DFT results

rev-vdW-DF2 run on CaPbSe2 in R-3m finished: volume = 27.7 Å³ per atom
r2SCAN+U run on MnF4 in P4_32_12 finished: volume = 23.2 Å³ per atom
r2SCAN+rVV10 run on LiInGeTe4 in I-4 finished: volume = 32.3 Å³ per atom
r²SCAN run on Cu2BaSb2 in P4/nmm finished: volume = 23.6 Å³ per atom
r²SCAN run on perovskite-type RbNbO3 in Amm2 finished: volume = 13.8 Å³ per atom; vs experiment: volume = 13.63 Å³/atom (300 K, diffraction)
r²SCAN run on TbCuS2 in P21/c finished: volume = 18.6 Å³ per atom; vs experiment: volume = 18.56 Å³/atom (diffraction)
r²SCAN run on Bi2TeF4 in R-3m finished: volume = 16.9 Å³ per atom
r²SCAN run on α-V2Sr2O7 in P-1 finished: volume = 14.5 Å³ per atom; vs experiment: V2Sr2O7 (P41): volume = 14.50 Å³/atom (diffraction)
HSE06 run on delafossite AlAgO2 in R-3m finished: volume = 11.0 Å³ per atom; vs experiment: AlAgO2 (P63/mmc): volume = 11.09 Å³/atom (diffraction)
r²SCAN run on orthorhombic SiS2 finished: volume = 26.6 Å³ per atom; vs experiment: volume = 24.96 Å³/atom (diffraction)
r2SCAN+rVV10 run on NbSe2I2 in C2/m finished: volume = 39.5 Å³ per atom
PBEsol run on ScSiS in P4/nmm finished: volume = 16.7 Å³ per atom